Calculated properties

r2SCAN+SOC predicts that BaPd2Ga [Pmmn] has a volume per atom of 24 Å³ per atom.

GGA-PBEsol gives PbSnO3 [R-3c] a volume per atom of 13 Å³ per atom. In the lab, PbSnO3 (Fd-3m) shows a volume of 15.39 Å³/atom (diffraction).

Stillinger-Weber (force field) gives CdHg2Zn2S5 [R3m] a volume per atom of 23 Å³ per atom.

GGA-PBEsol predicts that Sc5Sb4Se [Immm] has a volume per atom of 23 Å³ per atom.

SevenNet-0 (machine-learned potential) gives Co4NiAl3 [Cmmm] a volume per atom of 11 Å³ per atom.

GGA-PBEsol gives ZnTe (zinc telluride) [P42/mnm] a volume per atom of 29 Å³ per atom. Experimentally, ZnTe (F-43m) has a volume of 28.22 Å³/atom (diffraction).

GGA-PBEsol predicts that CoRu5Ni6Cu3 [P31m] has a volume per atom of 12 Å³ per atom.

r²SCAN gives Ag4CuIn [Amm2] a volume per atom of 17 Å³ per atom.

MACE-MPA-0 (machine-learned potential) predicts that Hf2ZrC2N [P3m1] has a volume per atom of 12 Å³ per atom.

GGA-PBEsol predicts that Co2PdNi4 [R3m] has a volume per atom of 11 Å³ per atom.

HSE gives La4Zr3ScBi2Sb2 [C2] a volume per atom of 29 Å³ per atom.

r²SCAN predicts that RhAl3S6 [R-3] has a volume per atom of 18 Å³ per atom.

MACE-MPA-0 (machine-learned potential) gives Ni2PdSn4 [C2/m] a volume per atom of 20 Å³ per atom.

HSE gives La6Ni4N6Sb3P [Amm2] a volume per atom of 17 Å³ per atom.

r²SCAN predicts that Mg2CdSe2Te [Cmc21] has a volume per atom of 29 Å³ per atom.

r2SCAN+D3(BJ) gives W4S6TeSe [Pm] a volume per atom of 19 Å³ per atom.

HSE gives Hf2InAl [P4/mmm] a volume per atom of 20 Å³ per atom.

GGA-PBEsol gives Cd3ZnS3Te [P1] a volume per atom of 25 Å³ per atom.

r2SCAN+SOC gives Pd3In [Pmmn] a volume per atom of 16 Å³ per atom.

PET-OMat-S (machine-learned potential) gives Co2PdCu3Sn2 [Fmmm] a volume per atom of 14 Å³ per atom.

vdW-DF2 gives GaAl3AsP2Bi [Cm] a volume per atom of 26 Å³ per atom.

PET-OMat-S (machine-learned potential) gives VW3Ir4 [Imm2] a volume per atom of 15 Å³ per atom.

HSE predicts that Ag2HgGeS2Se2 [Fmm2] has a volume per atom of 25 Å³ per atom.

GGA-PBEsol predicts that La2YIn3S6 [C2/m] has a volume per atom of 27 Å³ per atom.